First-principles data

Au1 Cu1 Hf1 Zn1 (space group No. 216) | r2SCAN meta-GGA | density of states within about 0.2 eV of the Fermi level: 0.339 states/eV per atom | mean Fermi velocity: 6.296 10⁵ m/s | Drude plasma energy (mean over directions): 4.782 eV | resistivity times mean free path, ρλ (mean over directions): 14.48 10⁻¹⁶ Ω m²
N2 Nb4 S1 Sn1 (space group No. 187), on the lattice of Nb4B2SnS | rVV10 | density of states within about 0.2 eV of the Fermi level: 0.833 states/eV per atom
Ir2 Zn1 Zr1 (space group No. 123), +1.5% biaxial strain in the (110) plane | r2SCAN meta-GGA | density of states within about 0.2 eV of the Fermi level: 0.226 states/eV per atom | mean Fermi velocity: 5.964 10⁵ m/s | energy relative to the unstrained cell: 8.721 meV/atom | mean in-plane stress, positive in tension: 5.976 GPa
B1 Pt1 (space group No. 62) | TM | density of states within about 0.2 eV of the Fermi level: 0.189 states/eV per atom
SrMg3La2 (space group P4/mmm) | sX-LDA | density of states within about 0.2 eV of the Fermi level: 0.923 states/eV per atom
Cd1 F6 Tl1 (space group No. 148) | r2SCAN meta-GGA | density of states within about 0.2 eV of the Fermi level: 0.449 states/eV per atom
Al1 Ba1 In1 Pd1 (space group No. 160) | r²SCAN+SOC | density of states within about 0.2 eV of the Fermi level: 0.721 states/eV per atom | mean Fermi velocity: 4.000 10⁵ m/s
Ca2 Cu1 N2 (space group No. 139) | HSE06 hybrid DFT | density of states within about 0.2 eV of the Fermi level: 0.531 states/eV per atom
Au1 Ni1 Te1 (space group No. 216) | r2SCAN meta-GGA | density of states within about 0.2 eV of the Fermi level: 0.498 states/eV per atom | mean Fermi velocity: 6.368 10⁵ m/s | Drude plasma energy (mean over directions): 5.383 eV | resistivity times mean free path, ρλ (mean over directions): 11.28 10⁻¹⁶ Ω m²
MnNi5 (space group Cmmm), +3.38% shear strain between [100] and [010] | SOGGA | density of states within about 0.2 eV of the Fermi level: 1.182 states/eV per atom | spin polarisation near the Fermi level: -19.06 % | largest spin moment on one atom: 3.043 μB | energy relative to the unstrained cell: 5.778 meV/atom | shear stress: 5.178 GPa
ordered In0.5Al1.5NSb (space group No. 8) | HSE06 hybrid DFT | density of states within about 0.2 eV of the Fermi level: 0.111 states/eV per atom
Ni1 Pt1 Y2 (space group No. 123) | r2SCAN meta-GGA | density of states within about 0.2 eV of the Fermi level: 0.609 states/eV per atom | Drude plasma energy (mean over directions): 6.318 eV | Drude plasma energy (in the basal plane): 6.363 eV | Drude plasma energy (along c): 6.228 eV | resistivity times mean free path, ρλ (mean over directions): 8.987 10⁻¹⁶ Ω m² | resistivity times mean free path, ρλ (in the basal plane): 8.814 10⁻¹⁶ Ω m²
ordered InSb0.75As0.25 (space group No. 156) | r2SCAN meta-GGA | density of states within about 0.2 eV of the Fermi level: 0.030 states/eV per atom
Al1 Co2 Fe1 (space group No. 225), +1.5% uniaxial strain along [111] | DFT-LDA | density of states within about 0.2 eV of the Fermi level: 0.377 states/eV per atom | mean Fermi velocity: 4.771 10⁵ m/s | spin polarisation near the Fermi level: 22.50 % | largest spin moment on one atom: 2.642 μB [experiment: CoFe0.5Al0.5 (Pm-3m): ordered moment 2.68 μB (film, 10 nm, for Fe, 300 K, XMCD sum rules)]
ordered W0.5Mo0.5SiC2 (space group No. 156), +2% uniaxial strain along [0001], other dimensions held | WC | density of states within about 0.2 eV of the Fermi level: 0.418 states/eV per atom
Cu1 Rh1 Te4 (space group No. 10), +1.6% uniaxial strain along [100] | r²SCAN+D3(BJ) | density of states within about 0.2 eV of the Fermi level: 0.330 states/eV per atom
Al2 Au1 Cu5 (space group No. 139) | PBEsol+D3(BJ) | density of states within about 0.2 eV of the Fermi level: 0.304 states/eV per atom
S2 V1 (space group No. 160) | r²SCAN+rVV10 | density of states within about 0.2 eV of the Fermi level: 0.221 states/eV per atom | mean Fermi velocity: 1.409 10⁵ m/s | spin polarisation near the Fermi level: -73.35 % | largest spin moment on one atom: 0.965 μB
Mn3 Pt1 (space group No. 221), +1% biaxial strain in the (110) plane | DFT (PBEsol) (remark: doubtful) | density of states within about 0.2 eV of the Fermi level: 0.605 states/eV per atom | mean Fermi velocity: 3.814 10⁵ m/s | spin polarisation near the Fermi level: -16.11 % | largest spin moment on one atom: 2.596 μB | energy relative to the unstrained cell: -133.5 meV/atom | mean in-plane stress, positive in tension: -3.607 GPa [experiment: Mn3 Pt1 (Pm-3m): ordered moment 3 μB (for Mn, give or take 0.3, at 77 K, by neutron diffraction, on a powder)]
VPt2Ni2 (space group C2/m) | optB88-vdW | density of states within about 0.2 eV of the Fermi level: 1.386 states/eV per atom
hcp Ru (space group No. 194) | rev-vdW-DF2 | density of states within about 0.2 eV of the Fermi level: 0.819 states/eV per atom | mean Fermi velocity: 6.439 10⁵ m/s
N1 Se1 Ti1 Zr1 (space group No. 160) | r2SCAN meta-GGA | density of states within about 0.2 eV of the Fermi level: 0.540 states/eV per atom | mean Fermi velocity: 4.090 10⁵ m/s | Drude plasma energy (mean over directions): 4.269 eV | Drude plasma energy (in the basal plane): 4.377 eV | Drude plasma energy (along c): 4.046 eV | resistivity times mean free path, ρλ (mean over directions): 12.59 10⁻¹⁶ Ω m²
Ca1 Er2 S3 (space group No. 164) | r2SCAN meta-GGA | density of states within about 0.2 eV of the Fermi level: 1.674 states/eV per atom | spin polarisation near the Fermi level: -89.74 % | largest spin moment on one atom: 2.434 μB
Fe2 Ga2 Ge1 (space group No. 164) | HSE06 hybrid DFT (remark: not the ground state) | density of states within about 0.2 eV of the Fermi level: 0.329 states/eV per atom | spin polarisation near the Fermi level: -1.19 % | largest spin moment on one atom: 2.892 μB
Co2 Ga1 Hf1 (space group No. 225) | r2SCAN meta-GGA | density of states within about 0.2 eV of the Fermi level: 0.329 states/eV per atom | mean Fermi velocity: 4.467 10⁵ m/s | spin polarisation near the Fermi level: 75.87 % | largest spin moment on one atom: 0.754 μB
Bi1 Cu2 Li1 S4 (space group No. 121), +0.75% biaxial strain in the (001) plane | DFT-LDA | density of states within about 0.2 eV of the Fermi level: 0.451 states/eV per atom
Ba1 Eu4 La1 (space group No. 123) | HSE06 hybrid DFT | density of states within about 0.2 eV of the Fermi level: 1.068 states/eV per atom | spin polarisation near the Fermi level: 19.41 % | shear modulus (Hill average): 7.05 GPa | Young's modulus (Hill average): 17.79 GPa | elastic constant C11: 27.89 GPa | elastic constant C12: -0.98 GPa
Cu2PtIn (space group I4/mmm) | SCAN | density of states within about 0.2 eV of the Fermi level: 0.333 states/eV per atom | mean Fermi velocity: 10.25 10⁵ m/s
Ni2 Ru1 V1 (space group No. 123) | r2SCAN meta-GGA | density of states within about 0.2 eV of the Fermi level: 0.917 states/eV per atom | mean Fermi velocity: 2.358 10⁵ m/s
SnGe4 (space group R3m), at 3 GPa | BLYP | density of states within about 0.2 eV of the Fermi level: 0.069 states/eV per atom
Sc3ZrSn2 (space group P-4m2) | r2SCAN meta-GGA | density of states within about 0.2 eV of the Fermi level: 0.758 states/eV per atom
Al1 Si3 Y2 (space group No. 44) | HSE06 hybrid DFT | density of states within about 0.2 eV of the Fermi level: 0.368 states/eV per atom